Simulation summary

optB88-vdW gives CsCl-type PdIn (remark: without LO-TO splitting) a highest Γ-point phonon frequency of 128 cm-1.
When unstrained Li2O (antifluorite, Fm-3m) is measured, the highest zone-centre phonon is 520 cm⁻¹ (powder, Raman spectroscopy). PBEsol predicts that cubic Li2O [Fm-3m, cubic] (+2.4% [110] uniaxial strain) (remark: without LO-TO splitting) has a highest Γ-point phonon frequency of 539 cm-1.
LDA gives monoclinic KGaSe2 [C2/c, monoclinic] (under biaxial strain of +2.4% in the (001) plane) a strain energy of 3.477 meV atom⁻¹ and a mean in-plane normal stress in the tension-positive convention of 0.780 GPa.
r2SCAN gives rhombohedral Na3AuSe2 [R-3c, rhombohedral] a heat of formation of -1.03 eV atom⁻¹.
HSE06 gives rhombohedral YCuZn4 [R3m, rhombohedral] a lowest optical-branch frequency at the BZ center (negative for an imaginary mode) of 73.10 cm-1.
PET-OMAD-S (machine-learned potential) gives tetragonal ordered In0.5Al0.5Sb [P-4m2, tetragonal] a lowest optical-branch frequency at the BZ center (negative for an imaginary mode) of 41.40 cm-1.
HSE06 predicts that tetragonal Sc2NbZn [P4/mmm, tetragonal] has an electronic DOS in a window of about ±0.2 eV centered on the Fermi energy of 0.560 states/eV per atom and a Fermi velocity averaged over the Fermi surface of 4.115 10⁵ m/s.
r2SCAN gives monoclinic LaTe2 [C2/m, monoclinic] (+1.5% [100] uniaxial strain, lateral dimensions fixed) (remark: doubtful) a static εr of 22.7.
r2SCAN gives BaNi3Li2 [P6/mmm] a 300 K lattice-scattering resistivity in the basal plane of 26.65 μΩ-cm, a phonon-induced electrical resistivity in the c direction at room temperature of 45.40 μΩ-cm, an electron-phonon coupling strength λ of 0.289 and an electron mean free path (EMFP) at room temperature of 7.500 nm.
LDA gives cubic ZnRh2 [Fd-3m, cubic] an electronic DOS in a window of about ±0.2 eV centered on the Fermi energy of 1.101 states/eV per atom.
r2SCAN predicts that orthorhombic Na2Pd3 [Immm, orthorhombic] has a volume of 20.3 Å³/atom.
HISS+SOC gives trigonal Mg5ZnTe6 [P-31m, trigonal] (-2% [0001] uniaxial strain) a calculated energy gap of 0.44 eV.
r2SCAN gives Al5P2AsSb2 [R3m] (-1% biaxial strain in the (0001) plane) a strain energy of 2.389 meV atom⁻¹ and a mean in-plane normal stress in the tension-positive convention of -1.592 GPa.
PET-OMat-S (machine-learned potential) predicts that orthorhombic Y2Ir2In [Immm, orthorhombic] (remark: without LO-TO splitting) has a highest Γ-point phonon frequency of 183 cm-1.
PBEsol predicts that SrNiSO6 [P312] has a bulk modulus B of 127 GPa.
vdW-DF2 gives monoclinic Cu2HgGeS2Te2 [C2, monoclinic] (under biaxial strain of +2% in the (010) plane) a volume of 28.0 Å³/atom.
PBEsol gives monoclinic PbZn4Te2Se3 [Cm, monoclinic] (fixed PbCd4Te2Se3 cell) a static εr of 15.6.
GW (G0W0 from HSE06) predicts that monoclinic ordered SrSi0.5Ge0.5O3 [P21, monoclinic] has a calculated energy gap of 7.01 eV.
TASK gives Mg5SeTe4 [I-4m2] a conduction-band effective mass of 0.43 m₀.
MACE-MPA-0 (machine-learned potential) predicts that orthorhombic HgZn2SeTe2 [Imm2, orthorhombic] has a volume of 30.0 Å³/atom.
MS2 gives triclinic Na2InSbIBr5 [P1, triclinic] (remark: doubtful: it includes the strain energy of another functional's geometry) a formation energy referenced to the R3 phases of Na2InSbI6 and Na2InSbBr6 of 5.652 meV atom⁻¹.
PBEsol gives tetragonal Mg2YCo2 [I4/mmm, tetragonal] a bulk modulus B of 76 GPa.
PET-OMat-S (machine-learned potential) gives La3LuCo4Si4 [I4mm] a bulk modulus B of 56 GPa.
vdW-DF gives orthorhombic CsCuF5 [Immm, orthorhombic] an electronic DOS in a window of about ±0.2 eV centered on the Fermi energy of 0.510 states/eV per atom.
r2SCAN predicts that tetragonal LaTi2Si4 [I4/mmm, tetragonal] has a heat of formation of -0.51 eV atom⁻¹.
EAM (force field) gives rhombohedral NiPt [R-3m, rhombohedral] (under biaxial strain of +2.25% in the (10-10) plane) (remark: without LO-TO splitting) a highest Γ-point phonon frequency of 238 cm-1.
PBEsol gives monoclinic TlSbF4 [C2, monoclinic] a lowest optical-branch frequency at the BZ center (negative for an imaginary mode) of 42.53 cm-1, an average high-frequency dielectric constant of 2.987 and a direction-averaged n(0) of 1.728.
r2SCAN+D4 predicts that monoclinic AlBiO3 [C2/m, monoclinic] (under biaxial strain of -1% in the (001) plane) has a volume of 11.9 Å³/atom.
PBEsol predicts that monoclinic ordered In0.5Ga0.5As0.25Sb0.5P0.25 [Pm, monoclinic] has a bulk modulus B of 55 GPa.
PBEsol predicts that rhombohedral TiNb2Si2C5 [R3m, rhombohedral] (remark: without LO-TO splitting) has a highest Γ-point phonon frequency of 749 cm-1.
rSCAN predicts that cubic PdAl2 [Fm-3m, cubic] (under +4.5% shear between [110] and [001]) has an electronic DOS in a window of about ±0.2 eV centered on the Fermi energy of 0.368 states/eV per atom, a Fermi velocity averaged over the Fermi surface of 10.89 10⁵ m/s, a strain energy of 4.022 meV atom⁻¹ and a shear stress σs of 1.799 GPa.
HSE06 gives tetragonal RuNi3Al4 [P4/mmm, tetragonal] a lowest optical-branch frequency at the BZ center (negative for an imaginary mode) of 107.6 cm-1.